Simulation summary

| Formula | Space group | Case | Theory | Result | lab value |
|---|---|---|---|---|---|
| (10-10) B8 magnesium telluride surface | - | film 14.5 angstroms in thickness | r2SCAN meta-GGA | surface energy 0.48 J/m² | - |
| CaF2 | Fm-3m | - | DFT (PBEsol) | mean atomic volume 13.3 Å³ per atom | volume = 13.59 Å³/atom (diffraction) |